Calculated properties

| compound | space group | method | energy of formation [eV/atom] | experiment |
|---|---|---|---|---|
| In₂N₄SiZn | No. 7 | r²SCAN | -0.50 | - |
| KN₃O₁₀Ti | No. 4 | r2SCAN+rVV10 | -1.15 | - |
| Tb5YN4 | Cm | r²SCAN | -1.51 | - |
| zinc-blende scandium phosphide | - | r2SCANh | -1.19 | ScP (Fm-3m): formation enthalpy = -343 kJ/mol (298 K, Knudsen effusion at 1767-2209 K) |
| Li2ScMgSnSb | R3m | HSE | -0.56 | - |
| FeMnSiTi | No. 216 | r²SCAN | -0.41 | - |
| MnPtO4 | Fdd2 | r2SCAN+U | -1.27 | - |
| lanthanum arsenate | No. 141 | HSE | -2.49 | LaAsO4 (P21/c): formation enthalpy = -1556.9 kJ/mol (298 K) |
| Ag₃In₃Mg₈ | No. 123 | GGA-PBEsol | -0.15 | - |
| Be₄Ni₃Si₂ | No. 160 | GGA-PBEsol | -0.40 | - |
| KGa5Te8 | P2 | r²SCAN | -0.51 | - |
| BC₂Ta₃ | No. 164 | r²SCAN | -0.69 | - |